Computed values

Compound & Space group & System & Theory & Remark & Result & observed \\
\hline
GaCdZr4 & I422 & +1% [110] uniaxial strain & OFR2 & - & density of states N(E) averaged over approximately E_F ± 0.2 eV 1.086 states/eV per atom & - \\
RuNb2 & I4/mmm & - & PET-MAD-S 1.6 (machine-learned potential) & - & formation energy per atom -0.22 eV per atom & - \\
Sn2ZrSe6 & R-3 & -2.4% biaxial strain in the (0001) plane & LDA (VWN) & doubtful: the gap is so narrow that the bands may be crossed or inverted & calculated E_gap 0.09 eV & - \\
SrNiTeO6 & P312 & +3.6% biaxial strain in the (0001) plane, other dimensions held & DD-RSH-CAM+SOC & - & calculated E_gap 4.25 eV & - \\
AgPdY2 & P4/mmm & (110) plane strained biaxially by +1% & optB88-vdW & - & density of states N(E) averaged over approximately E_F ± 0.2 eV 0.795 states/eV per atom; elastic strain energy 1.567 meV atom⁻¹; average in-plane normal stress (+ tensile, − compressive) 1.112 GPa & - \\
Zr2Hf2CN3 & P4/mmm & - & HSE06 & - & density of states N(E) averaged over approximately E_F ± 0.2 eV 0.224 states/eV per atom & - \\
B5P3AsSb & R3m & - & HSE06 & - & calculated minimum direct energy gap 2.405 eV & - \\
zinc blende BeS & F-43m & - & PBEsol & - & calculated minimum direct energy gap 5.517 eV & - \\
ScLaO3 & R-3 & - & HSE06 & - & calculated E_gap 5.52 eV & ScLaO3 (Pnma): band gap = 6.0 eV (onset of optical conductivity) \\
TiAl2MgO6 & R3 & under uniaxial strain of -3.6% in the [0001] direction, other dimensions fixed & PBEsol & without LO-TO splitting & highest optical phonon frequency at Γ 739 cm-1 & - \\
NiRh2Al & P4/mmm & - & N12 & - & calculated E_gap 0.00 eV & - \\
InGa5Se5S & Cm & at 2 GPa & HSE06+D3(BJ) & - & calculated minimum direct energy gap 1.797 eV & - \\
Zn6CdSe7 & R3m & - & PET-OMAD-S (machine-learned potential) & without LO-TO splitting & highest optical phonon frequency at Γ 240 cm-1 & - \\
IrCdRbI4Cl2 & C2 & - & r2SCAN & doubtful & reciprocal of the direction-averaged inverse hole effective mass 1.759 m_0 & - \\
Ru3MoGe2 & P4/mmm & - & HSE06 & - & formation energy per atom -0.26 eV per atom & - \\
LiY2Sb4 & P-4m2 & fixed Y2ZnSb4 cell & r2SCAN & - & density of states N(E) averaged over approximately E_F ± 0.2 eV 0.355 states/eV per atom & - \\
CoYLa & Immm & +1.6% [100] uniaxial strain & LDA & - & density of states N(E) averaged over approximately E_F ± 0.2 eV 0.988 states/eV per atom & - \\
InCu3 & I4/mmm & - & HSE06 & - & volume 14.3 Å^3/atom & - \\
ordered BaSe0.8Te0.2 & Immm & - & PET-OMat-S (machine-learned potential) & without LO-TO splitting & highest optical phonon frequency at Γ 142 cm-1 & - \\
ZnAu2Cu & P4/mmm & - & MACE-MPA-0 (machine-learned potential) & without LO-TO splitting & highest optical phonon frequency at Γ 166 cm-1 & - \\
ordered Hg0.5Zn0.5Se0.5Te0.5 & I2_12_12_1 & P = 8 GPa & Stillinger-Weber (force field) & without LO-TO splitting & highest optical phonon frequency at Γ 331 cm-1 & - \\
InZr2N MAX phase & - & +1.5% [0001] uniaxial strain & PBEsol & - & density of states N(E) averaged over approximately E_F ± 0.2 eV 0.394 states/eV per atom; elastic strain energy 1.976 meV atom⁻¹; uniaxial tensile stress (negative in compression) 2.646 GPa & - \\
NbVZrN3 & P3m1 & - & HSE06 & - & density of states N(E) averaged over approximately E_F ± 0.2 eV 0.424 states/eV per atom; polycrystalline shear modulus in the Voigt-Reuss-Hill approximation 138.4 GPa; Hill Young's modulus E_H 361.4 GPa; elastic tensor component C11 458.5 GPa; elastic tensor component C12 215.4 GPa; elastic tensor component C13 243.4 GPa & - \\
BTe & R-3m & - & r2SCAN+D3(BJ) & - & calculated density 5.564 g cm⁻³; mean nearest-neighbour distance 1.988 Å; cell length a 3.567 Å; c 22.49 Å; average distance from the Te site to its 3 nearest neighbors 2.300 Å & - \\